compound; symmetry; case; functional; remark; result; expt.
TiTaSi₄; F222; [100] axis strained uniaxially by +1.5%; AM05; -; density of states within about 0.2 eV of the Fermi level 0.253 states/eV per atom; -
AuCs; Pm3̄m; -; PBEsol; -; volume 36 Å³/atom; volume 38.71 Å³/atom (diffraction)
FePtNi₂; Pmma; [100] axis strained uniaxially by -2.4%; EAM (force field); -; "energy relative to the unstrained cell 3.387 meV/atom; uniaxial stress, positive in tension -4.079 GPa"; -
ordered Al₀.₅Ga₀.₅P; Pmm2; -; PBEsol; -; energy relative to the P-4m2 order with 22% unlike pairs 1.286 meV/atom; -
W₃TaGeSi₇; Imm2; -; revPBE; doubtful: it includes the strain energy of another functional's geometry; formation energy -0.3 eV/atom; -
HfTiO4; P2/c; -; PBE; doubtful: it includes the strain energy of another functional's geometry; formation energy -3.3 eV/atom; HfTiO4 (orthorhombic alpha-PbO2 type, disordered, Pbcn): formation enthalpy -2034 kJ/mol (powder, 298 K, oxide-melt solution calorimetry with tabulated oxide enthalpies)
NaThCuS₃; Cmcm; -; r2SCAN; without LO-TO splitting; highest zone-center phonon 315 cm-1; -
TiV₂; Fd3̄m; [111] axis strained uniaxially by -0.75%; MEAM (force field); -; volume 15 Å³/atom; -
tetragonal SrC2; I4/mmm; +3% uniaxial strain along [110]; PBEsol; -; calculated band gap 1.4 eV; -
As2S3; P-1; -2.25% uniaxial strain along [100], other dimensions held; MACE-MPA-0+D3(BJ) (machine-learned potential); -; "energy relative to the unstrained cell 2.212 meV/atom; uniaxial stress, positive in tension -1.353 GPa"; -
barium iron niobate (Ba₂FeNbO₆); P4/mmm; (110) biaxial strain, ε = -2%; AM05; not the ground state; magnetic moment 0.4 μB/atom; -
ordered NiGe₀.₂₅Si₀.₇₅; Pm; (001) biaxial strain, ε = -1.6%; GFN1-xTB (tight binding); doubtful: it relaxed to a cell whose proportions differ from the given one's by over 8%; volume 14 Å³/atom; -